First-principles data

Ge3C (space group P3m1), -0.8% biaxial strain in the (0001) plane by DFT (PBE) => strain normal to the (0001) plane 0.283 %
TaW2MoSe8 (space group Pmm2), +1% biaxial strain in the (010) plane by PBE+D3(BJ) (remark: doubtful) => density of states within about 0.4 eV of the Fermi level 0.253 states/eV per atom
BiVO4 (bismuth vanadium oxide) (space group P4/nbm), +2% biaxial strain parallel to (001) by DFT (PBEsol) => volume 13 Å³ per atom; vs observed: unstrained BiVO4 (Pbcn): volume = 13.51 Å³/atom (diffraction)
HfVN2 (hafnium vanadium nitride) (space group P4/mmm) by SevenNet-l3i5 (machine-learned potential) => elastic constant C44 45.83 GPa, Poisson's ratio (Hill average) 0.366, longitudinal speed of sound in a polycrystal 6.264 km/s, transverse speed of sound in a polycrystal 2.881 km/s, elastic Debye temperature 440.7 K
ordered Zr0.75Hf0.25O2 (space group P-4m2), using the Zr3TiO8 cell parameters by DFT (PBEsol) => electron effective mass 0.82 electron masses
MnZn (space group Pm-3m) by DFT (PBE) (remark: not the ground state) => magnetic moment 1.4 μB per atom
Mg3ZnO4 (space group P4/mmm) by rigid-ion Morse (force field) => shear modulus (Hill average) 103.5 GPa, Young's modulus (Hill average) 258.8 GPa, energy relative to the Pm-3m structure -0.59 meV/atom
Sr3NbHf2O9 (strontium niobium hafnium oxide) (space group P4/mmm) by SevenNet-l3i5 (machine-learned potential) => volume 14 Å³ per atom
GaBP2 (space group P3m1) by LDA (VWN) => hole mass (harmonic mean over directions) 0.314 m_e
low quartz (SiO2), -1.2% biaxial strain parallel to (0001) by DFT (PBE) => lowest optical phonon at the zone centre (negative if imaginary) 119.0 cm⁻¹, mean electronic relative permittivity 2.447; vs observed: unstrained SiO2 (α-quartz, P3121): electronic permittivity = 2.4
Ga2Al2GeO8 (space group C2/m), +2.4% uniaxial strain along [001] by MACE-MPA-0+D3(BJ) (machine-learned potential) => volume 11 Å³ per atom
CdZn3SeTe3 (space group Pmm2) by DFT (PBEsol) => lowest optical phonon at the zone centre (negative if imaginary) 41.46 cm⁻¹
purple gold (AuAl2) by DFT (PBEsol) => density 7.713 g/cm³, mean distance to the nearest neighbour 2.598 Å, lattice constant a 6.001 Å, mean distance from the Al site to its 4 nearest neighbours 2.598 Å; vs observed: density = 7.5 g/cm³ (C1), a = 6 Å (face-centred cubic)
GeSiCSn (space group Pmm2) by PET-MAD-S 1.6 (machine-learned potential) (remark: doubtful: it relaxed to a cell whose proportions differ from the given one's by over 8%) => formation energy 0.4 eV per atom
YAlO3 (yttrium aluminum oxide) (space group R32), uniaxially strained by -1.2% along [1-100] by MACE-MPA-0 (machine-learned potential) (remark: without LO-TO splitting) => highest zone-center phonon 680 cm⁻¹
YGa2AlN4 (yttrium gallium aluminum nitride) (space group P3m1) by HSE06@PBE => calculated band gap 3.1 eV
zinc-blende GaSb (space group F-43m), uniaxially strained by -0.75% along [110] by DFT (PBE) => energy relative to the unstrained cell 0.375 meV/atom, uniaxial stress, positive in tension -0.518 GPa
AlVO4 (aluminum vanadium oxide) (space group I-4m2), +1% biaxial strain parallel to (100) by PBE0 => calculated smallest direct gap 2.493 eV
PbF2 (lead fluoride) (space group P2_12_12_1), using the SnF2 cell parameters by HSE06@PBE => calculated band gap 5.5 eV; vs observed: unstrained PbF2 (cubic, Fm-3m): band gap = 5.0 eV
SnPbSSe (space group Pmc2_1) by DFT-LDA => formation energy -0.5 eV per atom
AgCu2Sn intermetallic (space group Pm), uniaxially strained by +1.2% along [001] by DFT (PBE) => volume 16 Å³ per atom
PbSi4C3Ge2 (space group R3m), at 6 GPa by DFT-LDA => density of states within about 0.2 eV of the Fermi level 0.168 states/eV per atom
ordered Ga0.75In0.25N (space group I4/mmm), using the Sc3InN4 cell parameters by MACE-MPA-0 (machine-learned potential) => lowest optical phonon at the zone centre (negative if imaginary) -224.6 cm⁻¹
W3S5Se (space group Cm), +3% biaxial strain in the (001) plane by r²SCAN+D3(BJ)-ATM => volume 19 Å³ per atom